Simulation summary

Compound	Symmetry	Case	Theory	Remark	Result	lab value
Sb4AsPS4	Cm	(010) surface, 3.9 Å film	PBEsol	-	surface energy 0.34 J/m²	-
WMoS$_{2}$Se$_{2}$	Cm	sheet, 1 layer thick	optB88-vdW	doubtful	hole mass (harmonic mean over directions) 3.537 m_e	-
SnGeSb$_{4}$Te$_{8}$	P$\bar{1}$	neutral antisite antimony on the tellurium sublattice (site 1 of 4), pure-element reservoirs, 28-atom supercell	optB86b-vdW	doubtful: it includes the strain energy of another functional's geometry	formation energy -0.20 eV	-
Pt$_{2}$Sn$_{3}$	P6$_{3}$/mmc	(0001) surface plane, film 13.0 angstroms in thickness	PW91	-	work function 3.85 eV	-
Zr$_{2}$PdZn	P4/mmm	(110) surface plane, film 9.5 angstroms in thickness	PBE	-	computed band gap 0.00 eV	-
alpha-cristobalite silica	P4$_{3}$2$_{1}$2	-	PET-MAD-S 1.6 (machine-learned potential)	-	volume 14.4 Å³ per atom	volume 14.27 Å³/atom (diffraction)
dhcp cobalt	P6$_{3}$/mmc	(0001) surface plane, film 13.9 angstroms in thickness	WC	doubtful: it includes the strain energy of another functional's geometry	surface energy 2.43 J/m²	Co (Fm-3m): mean surface energy 2.282 J/m² (high temperature, near melting point)
TaSTe	I$\bar{4}$m2	(001) surface plane, film 5.2 angstroms in thickness	PBEsol	-	surface energy 0.47 J/m²	-